At the TPSS level, ordered Cs2Rb0.5K0.5Sb [P-6m2] (remark: doubtful: it includes the strain energy of another functional's geometry) shows an enthalpy of formation of -0.42 eV atom⁻¹.

At the PBEsol+DMFT level, ZrTaNb6 [Amm2] ([001], [010] shear strain component = +2.4%) shows a theoretical bandgap energy of 0.00 eV.

At the DFT (PBEsol) level, ScWCr [Imma] shows a ρ_calc of 9.595 g/cm3, a length of lattice vector a of 5.103 Å, a unit cell dimension b of 5.275 Å and a ⟨dNN⟩ (Cr site, 12-fold coordination) of 2.803 Å.

At the r2SCAN meta-GGA level, LaYNi2Ge4 [Amm2] shows a distance from lanthanum to the furthest atom in its first coordination sphere of 3.550 Å.

At the vdW-DF-C09 level, In3N2Sb [P31m] (-1% [0001] uniaxial strain) shows a theoretical bandgap energy of 0.00 eV.

Experiment gives C9H5F3MoO3 (P1) at ambient pressure a volume of 12.06 Å³/atom (123 K, diffraction). At the r²SCAN+D3(BJ) level, C9H5F3MoO3 [P1] (under 4 GPa) shows a cell volume per atom of 9.8 Å³ per atom.

According to r2SCAN meta-GGA, TiNiC2 [P4/nmm] has an enthalpy of formation of -0.26 eV atom⁻¹.

According to r2SCAN meta-GGA, Ni2GeS4 [Fd-3m] has a cell volume per atom of 16.7 Å³ per atom.

According to DFT (PBEsol), Fe4NiGa2 [R-3m] ((0001) plane strained biaxially by -0.75%) has a cell volume per atom of 11.5 Å³ per atom.

At the DFT (PBEsol) level, AgNCO [R3m] shows a cell volume per atom of 14.6 Å³ per atom.

At the r2SCAN meta-GGA level, La2CuO4 [Cmce] ((001) plane strained biaxially by +1%) shows a distance from oxygen to the furthest atom in its first coordination sphere of 2.762 Å and a relative change in the (001) interplanar spacing of -1.209 %.

According to r²SCAN+rVV10, Ge6PbTe8 [R-3] has an electronic density of states near the Fermi level (within about 0.4 eV) of 0.358 states/eV per atom.

According to PET-OMat-S (machine-learned potential), LiRuC2O6 [R-3] has a B0 of 78 GPa.

According to MEAM (force field), Mn3CoNi4 [P4/mmm] ((001) plane strained biaxially by +1.5%) has a strain energy of 3.060 meV per atom and a mean in-plane stress (negative in compression) of 2.762 GPa.

According to OFR2, CaSe2 [Pna21] has a cell volume per atom of 25.3 Å³ per atom.

According to r2SCAN meta-GGA, NbV2O6 [P4_2/mnm] has a magnetic moment per atom of 0.33 μB/atom.

At the r2SCAN meta-GGA level, Cs2ZnSi [Cmcm] ((001) plane strained biaxially by -2%) (remark: doubtful) shows a CBM effective mass of 0.61 m₀.

According to SevenNet-0 (machine-learned potential), PtNi6Au [P4/mmm] has a cell volume per atom of 12.4 Å³ per atom.

At the r2SCAN meta-GGA level, Ca2Rh3Pt [R-3m] shows an enthalpy of formation of -0.63 eV atom⁻¹.

According to rev-vdW-DF2, HfRe2S3Se2Te [Cm] ((001) plane strained biaxially by -2.4%) has a hole effective mass (harmonic mean over directions) of 1.462 m₀, a strain energy of 14.85 meV per atom and a mean in-plane stress (negative in compression) of -4.947 GPa.

As measured, unstrained WC (P-6m2) has a volume of 10.38 Å³/atom (300 K, diffraction). At the DFT (PBEsol) level, hexagonal WC [P-6m2] (+1.2% uniaxial strain along [1-100]) shows a cell volume per atom of 10.4 Å³ per atom.

In the lab, InS (orthorhombic, Pnnm) shows a band gap of 2.11 eV (single crystal, 10 K, optical absorption). According to AK13, InS [P6_3/mmc] has a theoretical bandgap energy of 1.95 eV.

According to DFT (PBEsol), BaSrCrSnO6 [F-43m] (+1.5% biaxial strain in the (001) plane) has a cell volume per atom of 12.8 Å³ per atom.

At the DFT (PBEsol) level, Ag5Te2Se [C2/c] ((001) plane strained biaxially by +1.2%) shows a cell volume per atom of 25.0 Å³ per atom.